Simulation summary

high quartz (SiO2) by non-SCC DFTB (tight binding) => volume 13.0 Å^3/atom [observed: volume 13.23 Å³/atom (diffraction)]